Calculated properties

monoclinic GaAl2In3Sb3As3 in Cm, monoclinic was studied in GGA-PBEsol, where its mean distance between the antimony site and the 4 closest atoms equals 2.719 angstrom.

In experiments on unstrained GaAs (zincblende, F-43m), the band gap is 1.43 eV. Within HSE06@PBE, wurtzite GaAs in P63mc (-1.6% uniaxial strain along [1-100]) is found to have a theoretical direct band gap of 1.077 eV.

Within GGA-PBE, orthorhombic TaTi in Cmmm, orthorhombic (+2.4% [100] uniaxial strain) is found to have an a-axis length of 3.355 angstrom, a lattice parameter b of 4.597 angstrom, a lattice constant c of 4.598 angstrom, a density of 10.71 g cm⁻³, an average nearest-neighbor distance ⟨dNN⟩ of 2.846 angstrom and a shortest center-to-vertex distance in the Ta coordination polyhedron of 2.846 angstrom.

Within GGA-PBEsol, rhombohedral AlGaIn2Sb4 in R3m, rhombohedral is found to have a bulk modulus of 47 GPa.

Within LAK, a two-dimensional structure of ordered W0.5Mo0.5Se2 (+2.4% in-plane biaxial strain) is found to have an electron affinity (EA) of 4.0 eV.

Within GGA-PBEsol, orthorhombic GeSiCSn in Pmm2, orthorhombic is found to have a cell volume per atom of 18 Å3/atom.

orthorhombic InAuH4 in Cmmm, orthorhombic was studied in rev-vdW-DF2, where its cell volume per atom equals 13 Å3/atom.

Within PET-OMat-S+D3(BJ) (machine-learned potential), AlBNP in P-6m2 (-2.4% biaxial strain in the (0001) plane) is found to have a cell volume per atom of 14 Å3/atom.

CsNaCd8Bi6 in Pmmm (+0.75% biaxial strain in the (001) plane) was studied in PET-OMat-S (machine-learned potential), where its strain-induced change in total energy equals 0.222 meV per atom and its ⟨σ∥⟩ (tension positive) equals 0.140 GPa.

Within GGA-PBEsol, fluorite-type CoSi2 (+0.8% isotropic strain within the (001) plane) is found to have a lowest optical phonon frequency at Γ (imaginary shown as negative) of 330.0 1/cm.

When unstrained TiSrO3 (Pm-3m) is measured, the volume is 11.85 Å³/atom (diffraction). tausonite (TiSrO3) (+3% isotropic strain within the (001) plane) was studied in GGA-PBEsol, where its cell volume per atom equals 12 Å3/atom.

Within GGA-PBE, tetragonal ordered ZnS0.5Se0.5 in P-4m2, tetragonal (biaxially strained by +3% in the (001) plane, cell otherwise fixed) (remark: doubtful) is found to have an average electronic part of the relative permittivity of 6.785 and a direction-averaged n(0) of 2.605.

Within PET-MAD-S 1.6 (machine-learned potential), rhombohedral SnZnLi3 in R3m, rhombohedral (+3.6% [0001] uniaxial strain) is found to have a cell volume per atom of 17 Å3/atom.

monoclinic SnSi3C2Ge2 in Pm, monoclinic was studied in r²SCAN (remark: doubtful: a label or description may not fit the structure that was computed), where its d_max from Ge to its first coordination shell equals 3.136 angstrom.

ScNbGe2 in Amm2 was studied in PBE+D2 (remark: doubtful: it includes the strain energy of another functional's geometry), where its enthalpy of formation equals -0.4 eV per atom.

Within GGA-PBEsol, rhombohedral ZnSiN2 in R3m, rhombohedral (10 GPa) is found to have a theoretical direct band gap of 0.945 eV.